Formation energy: calculated and measured

### hexagonal Na3Bi (P63/mmc)
| source | value | notes |
|---|---|---|
| r2SCAN | -0.51 eV/atom | calculated |
| PBEsol | -0.382 eV/atom | calculated |
| LDA | -0.432 eV/atom | calculated |
| PBE | -0.386 eV/atom | calculated |
| PET-MAD-S 1.6 (machine-learned potential) | -0.408 eV/atom | calculated |
| expt. | -191 kJ/mol, or -0.494 eV/atom | formation enthalpy |
| expt. | -45.5 kcal/mol, or -0.493 eV/atom | formation enthalpy, hexagonal, 298 K |
| expt. | -190.5 kJ/mol, or -0.4936 eV/atom | formation enthalpy |

### PbBi4Te7 (P-3m1)
| source | value | notes |
|---|---|---|
| the RPA on formation and cohesion (on r²SCAN's orbitals) | -0.276 eV/atom | calculated |
| r²SCAN+rVV10 | -0.306 eV/atom | calculated |
| PBE+D3(BJ) | -0.256 eV/atom | calculated |
| rev-vdW-DF2 | -0.256 eV/atom | calculated |
| optB86b-vdW | -0.251 eV/atom | calculated |
| expt. | -253 kJ/mol, or -0.2185 eV/atom | formation enthalpy, 298 K |

### Ba5Si3 (P4/ncc)
| source | value | notes |
|---|---|---|
| PBEsol | -0.396 eV/atom | calculated |
| MACE-MPA-0 (machine-learned potential) | -0.338 eV/atom | calculated |
| r2SCAN | -0.46 eV/atom | calculated |
| PBE | -0.331 eV/atom | calculated |
| SevenNet-0 (machine-learned potential) | -0.423 eV/atom | calculated |
| expt. | -339 kJ/mol, or -0.439 eV per atom | formation enthalpy, give or take 0.054, by Knudsen effusion |

### rutile SnO2 (P42/mnm)
| source | value | notes |
|---|---|---|
| PBE0 | -1.696 eV/atom | calculated |
| PBE | -1.615 eV/atom | calculated |
| r2SCAN | -1.87 eV/atom | calculated |
| HSE06 | -1.685 eV/atom | calculated |
| LDA | -1.982 eV/atom | calculated |
| expt. | -581 kJ/mol, or -2.01 eV/atom | formation enthalpy, tetragonal, 293 K |
| expt. | -138.8 kcal/mol, or -2.006 eV/atom | formation enthalpy, rutile |

### chalcocyanite (CuSO4)
| source | value | notes |
|---|---|---|
| HSE06 | -1.209 eV/atom | calculated |
| PBE | -1.026 eV/atom | calculated |
| PBE0 | -1.214 eV/atom | calculated |
| r²SCANh | -1.277 eV/atom | calculated |
| LDA | -1.353 eV/atom | calculated |
| expt. | -184.36 kcal/mol, or -1.3324 eV/atom | formation enthalpy, chalcocyanite |
| expt. | -770.37 kJ/mol, or -1.3307 eV/atom | formation enthalpy, single crystal, 298 K, anhydrous |

### β-Al2TiO5
| source | value | notes |
|---|---|---|
| HSE06 | -3.157 eV/atom | calculated |
| PBEsol | -3.09 eV/atom | calculated |
| SevenNet-l3i5 (machine-learned potential) | -3.018 eV/atom | calculated |
| SevenNet-0 (machine-learned potential) | -3.057 eV/atom | calculated |
| PBE0 | -3.174 eV/atom | calculated |
| expt. | -2607 kJ/mol, or -3.3775 eV/atom | formation enthalpy, 298 K |

### SmGa2 (P6/mmm)
| source | value | notes |
|---|---|---|
| PBEsol | -0.727 eV/atom | calculated |
| r²SCAN+rVV10 | -0.825 eV/atom | calculated |
| r2SCAN | -0.811 eV/atom | calculated |
| expt. | -221.1 kJ/mol, or -0.7638 eV/atom | formation enthalpy, high-temperature direct synthesis calorimetry |

### ZnBr2 (I41/acd)
| source | value | notes |
|---|---|---|
| HSE06+D3 | -0.999 eV/atom | calculated |
| r2SCAN | -1.045 eV/atom | calculated |
| LDA | -0.834 eV/atom | calculated |
| PET-OMat (a learned potential that was trained on PBE), at its own relaxed structure and not DFT's | -0.92 eV/atom | calculated |
| PBEsol | -0.861 eV/atom | calculated |
| expt. | -328 kJ/mol, or -1.13 eV/atom | formation enthalpy, 298 K |
| expt. | -328.7 kJ/mol, or -1.136 eV/atom | formation enthalpy, 298 K |
| expt. | -330 kJ/mol, or -1.14 eV/atom | formation enthalpy, tetragonal |
| expt. | -77 kcal/mol, or -1.11 eV/atom | formation enthalpy, 298 K |